First-principles data

Crystal  Symmetry  System  Functional  Remark  Result  observed
trigonal Al2YN3  P3m1  -  GW (G₀W₀@PBE)  -  calculated minimum direct band gap 3.624 eV  -
monoclinic InPtRuSb  Cm  +1.2% biaxial strain in the (001) plane  SevenNet-l3i5 (machine-learned potential)  -  cell volume per atom 19.8 Å³ per atom  -
diamond cubic Si  Fd-3m  -  DFT (PBEsol)  -  Hill-averaged shear modulus G_H 61.63 GPa; Young's modulus (Voigt–Reuss–Hill average) 151.6 GPa; elastic stiffness coefficient c11 156.4 GPa; elastic stiffness coefficient c12 62.39 GPa; elastic stiffness coefficient c44 73.86 GPa  shear modulus 68.1 GPa (Voigt average of single-crystal constants), Young's modulus 160 GPa (diamond), C11 165.64 GPa (single crystal, 298 K, pure, ultrasonic), C12 63.5 GPa (diamond, single crystal, 298 K, p-type, 160 ohm cm, Debye-Sears effect), C44 79.2 GPa (diamond, single crystal)
trigonal Mo4SeS  P3m1  on the lattice of Bi4SeS  rev-vdW-DF2  -  density of electronic states g(E) within roughly 0.4 eV on either side of the Fermi level 0.773 states/eV per atom  -
cubic TiScSnLaO6  F-43m  -  DFT (PBE)  -  E_f -2.82 eV atom⁻¹  -
orthorhombic TiSiO4  Cmmm  +1% biaxial strain in the (010) plane  DFT (PBE)  without LO-TO splitting  highest-frequency Γ mode without LO–TO splitting 814 1/cm  -
tetragonal NbFeBa2O6  P4/mmm  -  MACE-MPA-0 (machine-learned potential)  not the ground state  bulk modulus B_0 138 GPa  -
GaAl7As4Sb4  Cm  -  optB88-vdW  -  calculated E_gap 0.53 eV  -
tetragonal AlCuIrCo  I-4m2  -  r2SCAN meta-GGA  -  density of electronic states g(E) within roughly 0.2 eV on either side of the Fermi level 0.598 states/eV per atom; Fermi-surface average of v_F 4.262 10⁵ m/s; spin polarization ratio near the Fermi energy -38.05 %; largest local magnetic moment (spin contribution) 1.846 μ_B  -
TiNi2Zn  Pmmm  -  PET-OMat-S (machine-learned potential)  -  E_f -0.36 eV atom⁻¹  -
rhombohedral MnO  R-3m  +1% uniaxial strain along [11-20]  DFT (PBEsol)  -  cell volume per atom 10.4 Å³ per atom  unstrained MnO (Fm-3m): volume 10.97 Å³/atom (diffraction)
monoclinic GeSSe  C2/m  -  DFT-LDA  doubtful: it includes the strain energy of another functional's geometry  E_f -0.23 eV atom⁻¹  -
alpha-AlNaO2  -  -0.5% uniaxial strain along [1-100]  revPBE  doubtful  hole conductivity effective mass (directional harmonic mean) 1.093 m₀  -
orthorhombic Sc4YN5  Immm  -  PET-OMAD-S+D3(BJ) (machine-learned potential)  without LO-TO splitting  highest-frequency Γ mode without LO–TO splitting 661 1/cm  -
monoclinic Zn5CdO6  Cm  -  DFT-LDA  -  E_f -1.61 eV atom⁻¹  -
tetragonal NiCo2IrSi8  P4/mmm  at 4 GPa  DFT (PBEsol)  -  cell volume per atom 13.0 Å³ per atom  -
trigonal MoTaS4  P-3m1  +1.6% biaxial strain in the (10-10) plane, other dimensions held  DFT-LDA  -  density of electronic states g(E) within roughly 0.4 eV on either side of the Fermi level 0.320 states/eV per atom  -
hexagonal Zn2Th  P6/mmm  -  r2SCAN meta-GGA  -  lowest ω_opt(Γ) (< 0 if imaginary) 111.4 1/cm  -
TaNiGa2  I4/mmm  -  DFT (PBEsol)  -  E_f -0.02 eV atom⁻¹  -
SbBN2  Pmmn  at 4.5 GPa  rev-vdW-DF2  -  cell volume per atom 11.1 Å³ per atom  -
MnCoTe2  Pmma  -3% biaxial strain in the (001) plane, other dimensions held  AM05  -  calculated E_gap 0.00 eV  -
trigonal AlScP2  P3m1  on the lattice of GaAlP2  DFT (PBE)  -  electron effective mass 0.72 m₀  -
orthorhombic AlIn3As4  Amm2  -  r2SCAN meta-GGA  -  cell volume per atom 27.0 Å³ per atom  -
monoclinic Ni4Pt4Ge3Si5  Pm  +3.6% uniaxial strain along [010]  PET-OMat-S (machine-learned potential)  -  cell volume per atom 14.5 Å³ per atom  -